Computed values

1. GdBaCl5 [#15]: r2SCAN bulk modulus 42 GPa
2. SnHo3Se2 [#71]: r2SCAN+rVV10 bulk modulus 76 GPa
3. Sn2Mn3 [#62]: r2SCAN (remark: the magnetic order is undecided) largest atomic moment 3.72 μB, magnetisation 1.34 T, size of the spin polarisation at Fermi level 51 %, lead of parallel spins over the best other order 2 meV per magnetic atom; vs measured: ordered moment 3 μB (powder, for Mn, neutron diffraction at low temperature)
4. SnCdAsP [#24]: r2SCAN+rVV10 shear modulus 28 GPa, Young's modulus 73 GPa
5. In2Se3 [#8], ISPIN = 1: r2SCAN+rVV10 volume 26.1 Å³/atom; vs measured: In2Se3 (R-3m): volume 27.85 Å³/atom (diffraction)
6. CuMg30AlO32 [P4/mmm]: HSE06 volume 9.3 Å³/atom
7. TiGeSi [#15], (11-1) slab: r2SCAN work function 4.43 eV
8. BiTiNbO6 [Pna21], (110) surface, against: TiO2: HSE06, as a correction to r2SCAN+rVV10 (remark: about 0.7 eV more on a face of like energy) ionisation energy by HSE06 6.30 eV, electron affinity by HSE06 2.63 eV
9. BaAs2P [#12]: r2SCAN+rVV10 shear modulus 26 GPa, Young's modulus 65 GPa
10. kesterite ZnAg2GeS4 [#82]: the study of doping limits (r2SCAN+rVV10, against HSE06's band edges) n-type doping limit below the conduction-band bottom 0.64 eV, p-type doping limit above the valence-band top 0.26 eV
11. IrSrBa2 [#71]: r2SCAN+rVV10 net moment 0.00 μB/atom
12. Sc2BiO2 [#139]: r2SCAN+rVV10 density 6.50 g/cm³, energy above competing phases 14 meV/atom, cohesive energy 6.16 eV/atom, states at Fermi level 0.11 per eV per atom
13. GaSc2Te [#194]: r2SCAN+rVV10 bulk modulus 68 GPa
14. ZrMn7Li16Te8O48 [#146]: a learned potential, harmonic, on a structure that the potential relaxed and DFT didn't lowest optical phonon at Γ (negative if imaginary) by a learned potential 122 cm⁻¹, highest phonon at Γ without the LO shift by a learned potential 911 cm⁻¹, lowest phonon among the waves that double the cell (negative if imaginary) by a learned potential 87 cm⁻¹, most imaginary phonon (negative, or 0 if there is none) by a learned potential 0 cm⁻¹, top of the phonon spectrum by a learned potential 911 cm⁻¹, mean phonon frequency by a learned potential 421 cm⁻¹
15. MoSb2 [#12], (20-1) slab: r2SCAN surface energy 0.39 J/m2
16. TaAl [Cmmm], (111) surface: r2SCAN work function 4.65 eV